First-principles data

* Ge2Sc2Se5 (P-3m1), sheet, 1 layer: HSE06 hybrid DFT calculated smallest direct gap 1.391 eV
* MgKSb (P4/nmm): DFT (PBEsol) volume 31.3 Å³/atom; vs experiment: volume = 31.65 Å³/atom (diffraction)
* Janus SnSSe (P3m1), biaxially strained by +0.8% in the (0001) plane: HSE06 hybrid DFT calculated widest gap near the Fermi level 1.564 eV, calculated gap between filled and empty levels 1.564 eV; vs experiment: SnSSe (alloy, P-3m1): band gap = 1.59 eV (nanostructure, diffuse reflectance)
* CdPbI4 (P3m1), neutral Cd_Pb, pure-element reservoirs, 24-atom supercell: PET-OMat-S (machine-learned potential) (remark: doubtful: it includes the strain energy of another functional's geometry) defect formation energy 0.14 eV
* TaWS3Se (P3m1), neutral S_W, pure-element reservoirs, 24-atom supercell: PBE+D3(BJ) defect formation energy 5.29 eV
* Fe (Fm-3m): r2SCAN meta-GGA (remark: doubtful) density of states within about 0.2 eV of the Fermi level 1.540 states/eV per atom, mean Fermi velocity 3.879 10⁵ m/s
* GaCl2 (Pnna), (001) facet, 9.5 Å slab: HSE06@PBE ionization energy 7.62 eV
* GaInSeTe (C2), (100) facet, 12.7 Å slab: DFT (PBEsol) ionization energy 5.12 eV
* spinel In2ZnS4: SevenNet-0 (machine-learned potential) volume 22.2 Å³/atom; vs experiment: volume = 21.21 Å³/atom (diffraction)
* MoPBr (P63mc), isolated sheet, 3-layer: DFT-LDA (remark: doubtful) work function 3.75 eV
* Ge2SiH, isolated sheet, Cl substitution at the outermost H sites: HSE06 hybrid DFT calculated smallest direct gap 1.472 eV
* Ge3N4 (I-43d), neutral V_N, 28-site supercell: HSE06 hybrid DFT (remark: doubtful) calculated widest gap near the Fermi level 1.653 eV, net spin moment of the cell 1 μB
* ScInN2 (P3m1), (11-20) surface, 5.3 Å film: r2SCAN meta-GGA ionization energy 4.53 eV
* Cd2I3Cl (R-3m), isolated sheet, 2-layer: r2SCAN+D3(BJ) mean electron mass 0.44 m_e
* TiSc2SiO7 (Cm), (010) facet, 4.3 Å slab: PW91 calculated smallest direct gap 3.242 eV
* PtTiS2Se2 (P-3m1), Bi_S, 1 in every 8 substituted: rev-vdW-DF2 density of states within about 0.4 eV of the Fermi level 0.374 states/eV per atom